Computed values

compound & symmetry & case & theory & result & experiment \\
\hline
2H-MoTe2 & P63/mmc & -1.5% uniaxial strain along [1-100], other dimensions held & rVV10 & elastic strain energy 2.180 meV atom⁻¹; uniaxial stress (+ tensile, − compressive) -1.783 GPa & - \\
HfNb$_5$ & C2/m & constrained to the TiNb$_5$ lattice & PBEsol & N(E) within ~0.2 eV of E$_F$ 1.409 states/eV per atom & - \\
Ge3Sn5 & P-43m & - & HSE06 & theoretical E$_g$ 0.0 eV & - \\
CuAu-type InCuS$_2$ & - & - & r²SCAN & crystal density 4.744 g/cc; average nearest-neighbor distance ⟨d$_{NN}$⟩ 2.357 Å; lattice parameter a 3.932 Å; c lattice constant 5.489 Å; avg. NN distance at the In site (6 neighbors) 2.962 Å & a = 3.932, c = 5.498 Å (single crystal, single-crystal X-ray diffraction); InCuS2 (chalcopyrite, I-42d): density = 4.75 g/cm³ \\